{"formula": "Co3PtRh", "sg": "R3m, #160", "case": "-0.8% biaxial strain in the (0001) plane", "xc": "MACE-MPA-0 (machine-learned potential)", "E_strained − E_unstrained [meV/atom]": 2.494, "mean in-plane stress σ∥ (positive = tensile) [GPa]": -3.942}
{"formula": "ordered W0.5Mo0.5SSe", "sg": "P-6m2, #187", "case": "+3% biaxial strain in the (0001) plane", "xc": "GFN1-xTB (tight binding)", "remark": "doubtful: the gap is so narrow that the bands may be crossed or inverted", "calculated Eg (direct) [eV]": 0.290, "experiment": "W0.5Mo0.5SSe (alloy, P63/mmc): optical gap 1.74 eV (nanostructure, UV-Vis absorbance)"}
{"formula": "ordered Cd0.75Zn0.25Br2", "case": "free-standing 2D crystal, on the lattice of Cd3ZnCl8", "xc": "AM05", "electron affinity [eV]": 2.98}
{"formula": "Al2PSb", "sg": "R3m", "xc": "DFT-LDA", "remark": "without LO-TO splitting", "ω_max(Γ) [cm^-1]": 420}
{"formula": "BaHfMgO6Zr", "sg": "I-4, #82", "xc": "mBJ", "electron band mass [m_0]": 1.29}
{"formula": "HfKLaO6Ti", "sg": "F-43m, #216", "xc": "DFT (PBEsol)", "enthalpy of formation [eV per atom]": -3.14}
{"formula": "La2O4Pt", "sg": "Fmmm, #69", "case": "on the lattice of La2NiO4", "xc": "DFT (PBE)", "remark": "doubtful", "average DOS within approximately ±0.4 eV of the Fermi level [states/eV per atom]": 0.202}
{"formula": "ZrMoSi4", "sg": "P2", "xc": "SevenNet-l3i5 (machine-learned potential)", "enthalpy of formation [eV per atom]": -0.51}
{"formula": "VS2 (vanadium disulfide)", "case": "free-standing 2D crystal", "xc": "DFT (PBEsol)", "electron work function [eV]": 5.99}
{"formula": "CoMnPt6", "sg": "P4mm, #99", "case": "+0.5% uniaxial strain along [100]", "xc": "PET-OMat-S (machine-learned potential)", "E_strained − E_unstrained [meV/atom]": 0.155, "uniaxial stress (+ tensile, − compressive) [GPa]": 0.675}
{"formula": "N2NbV", "sg": "P3m1, #156", "xc": "DFT (PBE)", "atomic volume [Å³/atom]": 12.0}
{"formula": "TaGa", "sg": "P4/mmm", "xc": "DFT (PBE)", "average DOS within approximately ±0.2 eV of the Fermi level [states/eV per atom]": 0.429, "average Fermi velocity [10⁵ m/s]": 6.153}
{"formula": "CaP2Pd2", "sg": "I4/mmm, #139", "xc": "DFT (PBE)", "out-of-plane (c-axis) ρλ product [10⁻¹⁶ Ω m²]": 9.714}
{"formula": "AlBi4CdSr2", "sg": "I-4m2, #119", "case": "-4.5% biaxial strain in the (001) plane", "xc": "CHGNet 0.3.0 (machine-learned potential)", "remark": "doubtful: it relaxed to a cell whose proportions differ from the given one's by over 8%", "atomic volume [Å³/atom]": 30.7}
{"formula": "Na2TaNbO6", "sg": "R-3", "case": "-1% uniaxial strain along [0001]", "xc": "DFT-LDA", "remark": "doubtful: the result may have an error that comes from the set-up or the analysis", "electron band mass [m_0]": 0.45}
{"formula": "C3Si2", "sg": "R-3m, #166", "xc": "GFN1-xTB (tight binding)", "average DOS within approximately ±0.2 eV of the Fermi level [states/eV per atom]": 0.203}